First-principles data

r²SCAN gives P2Se5 (diphosphorus pentaselenide) [#14] a formation energy per atom of -0.04 eV/atom.
PBE0 gives α-Hg3K2S8Sn2 a formation energy per atom of -0.63 eV/atom.
LDA gives EuO [Fm-3m] a longitudinal velocity of sound of 4.95 km s⁻¹, a transverse sound speed c_T of 2.87 km s⁻¹ and a Θ_D of 384 K. In the lab, EuO (Fm-3m) shows a Debye temperature of 353 K.
B3LYP, Reuss's bound, as under hydrostatic pressure gives CoCO3 [R-3c] a bulk modulus of 116 GPa. As measured, CoCO3 (R-3c) has a bulk modulus of 125 GPa (calcite structure, powder, 300 K, high-pressure energy-dispersive XRD).
PBE+D3 predicts that bytízite (Cu3SbSe3) (remark: it relaxed far from the starting structure) has a formation energy per atom of -0.09 eV/atom. In experiments on Cu3SbSe3 (Pnma), the formation enthalpy is -164 kJ/mol (powder, 298 K, EMF).
vdW-DF2 gives cubic Y2O3 [Ia-3] a computed band gap of 3.91 eV. In experiments on it, the band gap is 5.7 eV.
r2SCAN+D3 predicts that cesium dysprosium zinc telluride (CsDyZnTe3) [#63] has a lattice parameter a of 4.377 angstrom, a cell parameter along the b axis of 16.798 angstrom and a lattice parameter c of 11.610 angstrom. In experiments on it, a = 4.384, b = 16.709, c = 11.619 Å (153 K, diffraction, on the paper's own axes).
LDA predicts that γ′-trinickel aluminide has a lattice parameter a of 3.480 angstrom. Experimentally, it has a = 3.57 Å (property table).